Calculated properties

According to r2SCANh, stannite CuZn$_2$GaSe$_4$ (I$\bar{4}$2m, tetragonal) has a calculated minimum vertical gap between the valence and conduction bands of 1.74 eV, a D$_{calc}$ of 5.42 g/cm^3 and a formation energy with respect to competing phases of 3 meV atom⁻¹. According to r²SCAN, Co$_3$GeO$_6$ (R3, rhombohedral) has a calculated minimum vertical gap between the valence and conduction bands of 0.57 eV. At the r2SCANh level, Ba$_2$TiSnO$_6$ (Fm$\bar{3}$m, cubic) shows a calculated minimum vertical gap between the valence and conduction bands of 4.41 eV, a D$_{calc}$ of 6.72 g/cm^3 and a formation energy with respect to competing phases of -2 meV atom⁻¹. According to HSE06, chalcopyrite BeSnAs$_2$ has a calculated minimum vertical gap between the valence and conduction bands of 1.53 eV and a D$_{calc}$ of 5.21 g/cm^3. According to r²SCAN, Cs$_2$CrCl$_4$ (Cmce, orthorhombic) has a calculated minimum vertical gap between the valence and conduction bands of 1.25 eV. According to r2SCAN+rVV10, NaOH·2H$_2$O (P$\bar{1}$, triclinic) has a calculated minimum vertical gap between the valence and conduction bands of 5.08 eV. According to r²SCAN, RbScW2O8 (P-3m1) has a calculated minimum vertical gap between the valence and conduction bands of 4.67 eV. At the HSE06 level, NaAu$_3$Tl$_2$As$_2$ (R3m, rhombohedral) shows a calculated minimum vertical gap between the valence and conduction bands of 0.48 eV. According to HSE06, BaFeH$_8$ (P4/nmm, tetragonal) has a calculated minimum vertical gap between the valence and conduction bands of 3.89 eV. At the HSE06 level, LiUSe$_2$ (R$\bar{3}$m, rhombohedral) shows a calculated minimum vertical gap between the valence and conduction bands of 0.29 eV and a D$_{calc}$ of 6.79 g/cm^3. At the HSE06 level, SrCaH$_4$ (P2$_1$/m, monoclinic) shows a calculated minimum vertical gap between the valence and conduction bands of 4.79 eV. At the r2SCAN+U level, Sr2MnTcO5 (Ima2) shows a calculated minimum vertical gap between the valence and conduction bands of 1.73 eV. At the r2SCAN+U level, Na2UF6 (P-3) shows a calculated minimum vertical gap between the valence and conduction bands of 2.09 eV. At the r²SCAN level, AlHfF$_7$ (P2$_1$, monoclinic) shows a calculated minimum vertical gap between the valence and conduction bands of 7.50 eV. When Bi2S3 (Pnma) is measured, the smallest direct gap is 1.7 eV (electrodeposited film). At the HSE06 level, Bi$_2$S$_3$ (R$\bar{3}$c, rhombohedral) shows a calculated minimum vertical gap between the valence and conduction bands of 1.81 eV. According to r2SCAN+U, LiMn2F6 (Pc) has a calculated minimum vertical gap between the valence and conduction bands of 0.64 eV. According to HSE06, KB$_2$PO$_6$ (Fdd2, orthorhombic) has a calculated minimum vertical gap between the valence and conduction bands of 8.68 eV. According to HSE06, Ba2ScAlTe2Se3 (Cmc21) has a calculated minimum vertical gap between the valence and conduction bands of 1.66 eV. At the HSE06 level, RbKO$_2$ (Imm2, orthorhombic) shows a calculated minimum vertical gap between the valence and conduction bands of 3.71 eV. According to HSE06, NaBa$_2$LaSi$_2$O$_8$ (P$\bar{3}$m1, trigonal) has a calculated minimum vertical gap between the valence and conduction bands of 6.40 eV, a D$_{calc}$ of 5.24 g/cm^3 and a formation energy with respect to competing phases of 55 meV atom⁻¹. According to HSE06, RbPO3 (Cmcm) has a calculated minimum vertical gap between the valence and conduction bands of 6.36 eV. As measured, Al0.5In0.5P (alloy, F-43m) has a smallest direct gap of 2.69 eV (film, 5 K). According to r2SCANh, InAlP$_2$ (P1, triclinic) has a calculated minimum vertical gap between the valence and conduction bands of 2.61 eV and a D$_{calc}$ of 3.71 g/cm^3. According to HSE06, Li$_3$H(NH$_2$)$_2$ (C2, monoclinic) has a calculated minimum vertical gap between the valence and conduction bands of 5.69 eV, a D$_{calc}$ of 1.06 g/cm^3 and a formation energy with respect to competing phases of 48 meV atom⁻¹. In the lab, NiNb2O6 (columbite-type orthorhombic, Pbcn) shows a band gap of 2.2 eV. According to r2SCAN+U, NiNb2O6 (P42/mnm) has a calculated minimum vertical gap between the valence and conduction bands of 2.69 eV. At the r²SCAN level, Al2RuSe4 (Imma) (no spin) shows a calculated minimum vertical gap between the valence and conduction bands of 0.77 eV. At the PBE level, CsNbBr$_6$ (R$\bar{3}$, rhombohedral) shows a calculated minimum vertical gap between the valence and conduction bands of 1.69 eV. At the HSE06 level, Be$_3$BN$_3$ (P6$_3$/mmc, hexagonal) shows a calculated minimum vertical gap between the valence and conduction bands of 5.10 eV. At the HSE06 level, Pb$_2$ZnF$_6$ (Fmm2, orthorhombic) shows a calculated minimum vertical gap between the valence and conduction bands of 6.38 eV, a D$_{calc}$ of 7.39 g/cm^3 and a formation energy with respect to competing phases of 26 meV atom⁻¹. According to HSE06, K$_2$H$_2$F$_3$(HF$_2$) (C2, monoclinic) has a calculated minimum vertical gap between the valence and conduction bands of 8.86 eV. At the HSE06 level, CsHAs$_2$O$_6$ (I$\bar{4}$, tetragonal) shows a calculated minimum vertical gap between the valence and conduction bands of 5.53 eV. At the HSE06 level, Cs$_2$BiTaO$_6$ (Fm$\bar{3}$m, cubic) shows a calculated minimum vertical gap between the valence and conduction bands of 1.03 eV. According to HSE06, RbAuI2 (I4/mcm) has a calculated minimum vertical gap between the valence and conduction bands of 4.08 eV and a D$_{calc}$ of 4.90 g/cm^3.